formula  space group  functional  result  experimental value
BaGdFe2O5  Pmma  HSE06 hybrid DFT  magnitude of the largest Gd magnetic moment within atomic spheres 6.91 Bohr magnetons; magnitude of the largest Fe magnetic moment within atomic spheres 3.78 Bohr magnetons; magnitude of the largest O magnetic moment within atomic spheres 0.14 Bohr magnetons  -
MgFe2Cr3O8  Cm  HSE06 hybrid DFT  magnitude of the largest Fe magnetic moment within atomic spheres 4.03 Bohr magnetons; magnitude of the largest Cr magnetic moment within atomic spheres 2.48 Bohr magnetons; magnitude of the largest O magnetic moment within atomic spheres 0.10 Bohr magnetons  -
CsNaAsCl6  P312  HSE06 hybrid DFT  magnitude of the largest As magnetic moment within atomic spheres 0.17 Bohr magnetons; magnitude of the largest Cl magnetic moment within atomic spheres 0.10 Bohr magnetons  -
LaCrTaO6  P-31c  HSE06 hybrid DFT  magnitude of the largest Cr magnetic moment within atomic spheres 1.69 Bohr magnetons  -
Sr3Fe2O7  I4/mmm  HSE06 hybrid DFT  magnitude of the largest Fe magnetic moment within atomic spheres 3.51 Bohr magnetons  ordered moment = 3.58 μB (for Fe, give or take 0.11, the in-plane moment of an elliptical helix, smaller along c, at 10 K, by neutron diffraction, on a single crystal)
Al2VO5  Cmcm  HSE06 hybrid DFT  magnitude of the largest V magnetic moment within atomic spheres 0.78 Bohr magnetons  -
Ac2BiNiO6  C2/m  HSE06 hybrid DFT  magnitude of the largest Ni magnetic moment within atomic spheres 1.62 Bohr magnetons; magnitude of the largest Bi magnetic moment within atomic spheres 0.11 Bohr magnetons  -
LiMnP2O7  C2  HSE06 hybrid DFT  magnitude of the largest Mn magnetic moment within atomic spheres 3.32 Bohr magnetons  -
RbCr2SnO8  C2/m  HSE06 hybrid DFT  magnitude of the largest Cr magnetic moment within atomic spheres 0.45 Bohr magnetons  -
Cs2ZnMnCl6  Fm-3m  HSE06 hybrid DFT  magnitude of the largest Mn magnetic moment within atomic spheres 4.50 Bohr magnetons  -
ordered Ba0.25Sr0.75MoO3  P4/nmm  HSE06 hybrid DFT  magnitude of the largest Mo magnetic moment within atomic spheres 1.36 Bohr magnetons  -
CrCo3P4  Pm  HSE06 hybrid DFT  magnitude of the largest Cr magnetic moment within atomic spheres 1.64 Bohr magnetons; magnitude of the largest Co magnetic moment within atomic spheres 1.12 Bohr magnetons  -
Sr2La2Cr3MoO12  C2/m  HSE06 hybrid DFT  magnitude of the largest Cr magnetic moment within atomic spheres 2.40 Bohr magnetons; magnitude of the largest Mo magnetic moment within atomic spheres 0.47 Bohr magnetons  -
PbMgFe2O6  R3  HSE06 hybrid DFT  magnitude of the largest Fe magnetic moment within atomic spheres 3.99 Bohr magnetons  -
SrHgF5  C2/c  HSE06 hybrid DFT  magnitude of the largest Hg magnetic moment within atomic spheres 0.36 Bohr magnetons; magnitude of the largest F magnetic moment within atomic spheres 0.17 Bohr magnetons  -
CrWO3  P2_1/c  HSE06 hybrid DFT  magnitude of the largest Cr magnetic moment within atomic spheres 2.36 Bohr magnetons; magnitude of the largest W magnetic moment within atomic spheres 1.25 Bohr magnetons  -